Crystal  Space group  Case  Functional  Remark  Result  experiment
Ti8C3N4  P4332  -  GGA-PBEsol  -  electrical resistivity due to phonon scattering at 300 K along the least resistive direction 78.88 uOhm cm; resistivity anisotropy ρ_max/ρ_min 1.00; electron-phonon resistivity at 77 K in the Ziman approximation 3.97 uOhm cm; temperature coefficient of resistivity (TCR) due to electron-phonon scattering at 300 K 0.506 % per K; electron momentum relaxation time at 300 K (Drude model) 22.1 fs; unscreened plasma energy ħω_p calculated with the PBEsol functional 1.68 eV  -
ScSbO4  P-421m  -  HSE  -  calculated VBM–CBM gap 3.9 eV  -
Ta3O2  Aem2  -  r2SCAN+rVV10  -  mean atomic volume 14 Å³/atom  -
CaPbAlTaO6  R3  -  r²SCAN  -  density ρ 7.86 g/cm³; energy relative to the most stable decomposition products 46 meV/atom; atomization energy per atom 6.22 eV/atom  -
LuZnBe(PO4)F4  I-4m2  -  r²SCAN  -  density ρ 5.44 g/cm³; energy relative to the most stable decomposition products 58 meV/atom; atomization energy per atom 5.44 eV/atom  -
BiAuO2  Pnma  -  r²SCAN  -  shear modulus G 20 GPa; elastic modulus (E) 54 GPa  -
Sr2Cd(PO4)2  R3  -  r²SCAN  -  ΔHf -2.8 eV/atom  -
GaP  -  (110)-oriented surface  band alignment in G0W0 (on r2SCAN's bands)  -  G₀W₀ ionisation potential (IP) 6.16 eV; G0W0 electron affinity of the most stable surface 3.75 eV  ionisation energy 5.95 eV ((110) face), electron affinity 3.74 eV ((110) face, photoemission ionisation energy less the band gap)
LuAgS2  R-3m  (0001)-oriented surface  r²SCAN  may be polar  surface energy per unit area 1.1 J m⁻²  -
CaB5O7F3  Cmc21  -  r²SCAN  -  ΔHf -2.9 eV/atom  -
CuGe12Si16P3  P1  -  r²SCAN  -  incompressibility 86 GPa  -
Ni2Pd4AgAu3  C2/m  -  r²SCAN  the magnetic order is undecided  site magnetic moment (max.) 1.17 Bohr magnetons; magnetisation μ0M 0.22 T; absolute DOS spin polarization at EF 42 %; ferromagnetic stabilization energy relative to the lowest competing magnetic order 4 meV per magnetic atom  -
CaSmHf8C3N7  P2/m  (113)-oriented surface  r²SCAN  on (113), N next to Hf, H to N  r2SCAN dissociative adsorption energy of NH3 (adjacent fragments) -0.70 eV  -
Zr7Se2S12  P-3  -  r2SCAN+rVV10  -  elongation of the equilibrium crystal shape 1; formation energy of a 5 nm nanoparticle -1.608 eV/atom  -
Cu8P2S5  Cm  -  r²SCAN  -  mean atomic volume 16 Å³/atom  -
Rb6Cu3MnTa2Se4S8  Fddd  (011)-oriented surface  r²SCAN  -  surface energy per unit area 0.2 J m⁻²  -
CoTe3  P2/m  -  r2SCAN+rVV10  -  ΔHf -0.1 eV/atom  -
InGa3Sb4  P-43m  -  r2SCAN+rVV10, with faces that a learned potential relaxed and DFT didn't  -  5 nm particle formation energy from slabs optimized with a machine learning potential rather than DFT -0.025 eV/atom  -
BaZn4S5  P213  -  r2SCAN+rVV10  -  net magnetic moment μ 0.0 Bohr magnetons per atom  -
MoAl2  P6222  -  r²SCAN  -  ΔHf -0.2 eV/atom  -
MgHfN2  I41/amd  -  r²SCAN  -  ΔHf -1.7 eV/atom  -
CsHf5Ta2N8  P-6m2  -  r²SCAN  -  mean atomic volume 13 Å³/atom  -
Sr19O18(O2)2  P4/mmm  -  r²SCAN  -  mean atomic volume 17 Å³/atom  -
SrPa2O6  P-31m  (0001)-oriented surface  r²SCAN  -  ionization energy 6.9 eV  -
rock-salt MnN  -  double counting: following, kelvin: 600  r2SCAN+DMFT at 600 K, paramagnetic  -  DMFT gap in the paramagnetic phase 0.0 eV; maximum persistent local magnetic moment along one axis in the paramagnetic state (DMFT) 3.13 Bohr magnetons; largest equal-time local moment ⟨m_z²⟩^(1/2) from dynamical mean-field theory (DMFT) 3.41 Bohr magnetons  -
Cu3Ga3Si5P8S4  C2  -  HSE  -  net magnetic moment μ 0.0 Bohr magnetons per atom  -
Zn5BeGa2Al10O24  C2  -  HSE  -  calculated VBM–CBM gap 5.8 eV  -
YAl2  P6/mmm  -  r²SCAN  -  net magnetic moment μ 0.0 Bohr magnetons per atom  -
delafossite CuGaO2  -  -  HSE  -  calculated VBM–CBM gap 2.5 eV  band gap 2.55 eV (powder, optical absorption)
Mn8Ga2Al7Sn  Cmcm  -  r²SCAN  -  mean atomic volume 15 Å³/atom  -
Sc3TiTa4C8  C2/m  -  r²SCAN  -  net magnetic moment μ 0.0 Bohr magnetons per atom  -
KPb4(AsO4)3  P63  -  G0W0 with spin-orbit coupling  -  calculated VBM–CBM gap 5.2 eV  -